DFT results

Task: estimate the r²SCAN+rVV10 result for orthorhombic magnesium ditelluride (MgTe2) (space group Pnnm).
Answer: mean atomic volume 30.0 Å³/atom
Measurements on MgTe2 (Pa-3) find a volume of 28.89 Å³/atom (diffraction).

Q: What does r²SCAN give for orthorhombic ScGeSbTe4 (space group Pnma)?
A: The ΔHf is -0.54 eV atom⁻¹.

Q: What does r²SCAN+rVV10 give for tetragonal Mg6Zr2Zn (space group I4/mmm)?
A: The density is 3.43 g/cc, the signed distance to the hull of all other phases (positive above) is 32 meV/atom, the crystal binding energy relative to isolated atoms is 2.76 eV atom⁻¹ and the density of states at the Fermi level is 0.56 per eV per atom.

Task: estimate the HSE06 result for TlCu2SbSe4 (space group P3121).
Answer: calculated bandgap 0.91 eV